Calculated properties

According to r2SCAN+U+rVV10, Cs2CoCl4 (cesium cobalt chloride) (Pnma, #62) has a Weiss temperature of -3.2 K.

According to HSE06, Ba2V2O7 (barium vanadium oxide) (P-1, #2) has a computed VBM–CBM gap of 5.15 eV. Measurements on it find a band gap of 3.09 eV (powder, UV-visible absorption edge).

At the r2SCAN level, CuZnP (copper zinc phosphide) (R3m, #160) shows a Cu–P nearest-neighbor distance of 2.30 Å and a Zn–P nearest-neighbor distance of 2.35 Å.

At the r2SCAN level, the Zr-Rh-Pt compound ZrRh2Pt8 (C2/m, #12) shows a density of states at the Fermi level of 1.03 per eV per atom.

At the r2SCAN+U level, Fr2NaVF6 (francium sodium vanadium fluoride) (C2/m, #12) shows a volume magnetization μ0M of 0.13 T.

According to r2SCAN, Ca2Ag4Al5 (Fmmm) has an unscreened Drude plasma energy of 3.64 eV, a minimum unscreened plasma energy over polarizations of 3.14 eV, an energy of the lowest-lying plasmon of 11.35 eV, a plasmonic quality factor −ε1/ε2 at 633 nm of 0.25, a percentage of solar radiation absorbed by an opaque slab of 37 % and a luminous transmittance T_lum for a 10 nm thin film of 23 %.

According to r2SCAN+rVV10, RaSr2Po3 (P-3m1, #164) has a computed SOC-corrected minimum direct gap of 1.44 eV.

According to r2SCAN+U, Ni(BF4)F (C2/c, #15) has a hole effective mass along the c axis of 1.5 m0.

According to r2SCAN, NbFe6Ge6 (niobium iron germanide) (P6/mmm, #191) has a C_abs/V of a small sphere in water (400–700 nm) of 10 μm²/μm³ and a C_abs/V of a small sphere in water (700–1350 nm) of 4.1 μm²/μm³.

At the HSE06 level, Y2Te3 (yttrium telluride) (R-3, #148) shows a computed VBM–CBM gap of 1.60 eV.

According to r2SCAN, Hf2VSi2 (hafnium vanadium silicide) (P4/mbm, #127) has a ΔEf of -0.78 eV/atom.

According to r2SCAN, Pt6ZnAl (P4/mmm) has a Pt–Al nearest-neighbor distance of 2.74 Å, a first-neighbor distance r(Pt–Pt) of 2.74 Å and a Pt–Zn nearest-neighbor distance of 2.75 Å.

According to r2SCAN, the Zr-V-Al compound ZrV2Al5 (I4/mmm, #139) has a bulk modulus B0 of 103 GPa.

At the r2SCAN+rVV10 level, Ta2PtTe6 (tantalum platinum telluride) (C2/m, #12) shows a ΔEf of -0.38 eV/atom.

According to r2SCAN, Cu8Ge2As (Immm, #71) has an imaginary part of the interband dielectric function at 3 eV of 18 and an imaginary part of the interband dielectric function at 5 eV of 6.8.

According to r2SCAN, BaCuN (P42/mmc) has a Ba 5p PDOS per atom integrated over occupied states of 6.0, a mean energy of the filled barium 5p states measured from the Fermi level of -12.98 eV, a Cu 3d PDOS per atom integrated over occupied states of 9.6, a mean energy of the filled copper 3d states measured from the Fermi level of -3.26 eV, a N 2p PDOS per atom integrated over occupied states of 4.6 and a mean energy of the filled nitrogen 2p states measured from the Fermi level of -2.66 eV.

According to r2SCAN, Cu2ZnInS4 (copper zinc indium sulfide) (I-42m, #121) has an imaginary part of the interband dielectric function at 0.5 eV of 16, an imaginary part of the interband dielectric function at 0.75 eV of 4.8, an imaginary part of the interband dielectric function at 1 eV of 1.6, an imaginary part of the interband dielectric function at 1.25 eV of 0.26, an imaginary part of the interband dielectric function at 1.5 eV of 0.18 and an imaginary part of the interband dielectric function at 2 eV of 0.71.

At the r2SCAN+rVV10 level, KLiPa2S6 (potassium lithium protactinium sulfide) (R3, #146) shows a density of states effective mass for electrons of 26 m0, a conduction-band effective DOS at 300 K of 3.3e+21 cm⁻³, a CB1–CB2 separation of 0.00 eV, a hole eff. mass of 3.0 m0, a density of states effective mass of holes of 7.1 m0 and an effective density of states in the valence band at 300 K of 4.8e+20 cm⁻³.

According to r2SCAN+rVV10, SrSI (C2/m, #12) has a m*e (∥ layers) of 2.3 m0, a density of states effective mass for electrons of 4.2 m0, a conduction-band effective DOS at 300 K of 2.2e+20 cm⁻³, a CB1–CB2 separation of 0.66 eV, a hole eff. mass of 1.8 m0 and an in-plane hole effective mass m*h,∥ of 2.1 m0.

According to r2SCAN, Th2Au3Ga (Pmm2) has a Th-6d N(EF) per eV per Th atom of 0.83, a Th-5f N(EF) per eV per Th atom of 0.30, an Au-5d N(EF) per eV per Au atom of 0.063, a Ga-4s N(EF) per eV per Ga atom of 0.035 and a Ga-4p N(EF) per eV per Ga atom of 0.45.

According to r2SCAN, the Hf-Ti-Ru compound HfTi2Ru3 (P4/mmm, #123) has a ΔEf of -0.82 eV/atom.

According to r2SCAN+rVV10, La8Sb4AsTe3 (R-3m) has a ΔEf of -1.71 eV/atom.

According to r2SCAN shifted to the HSE06 gap, Rb2KHgF6 (rubidium potassium mercury fluoride) (P-1, #2) has a computed onset energy in excess of the band gap Eg of 0.09 eV, a direct absorption edge (α = 10 μm⁻¹) of 3.97 eV, an α_direct at λ = 589 nm of 0.00 per μm and a photovoltaic efficiency limit of a 0.5 μm film from direct optical transitions of 9.9 %.

According to r2SCAN, RhGaSb (rhodium gallium antimonide) (F-43m, #216) has a ΔEf of -0.44 eV/atom.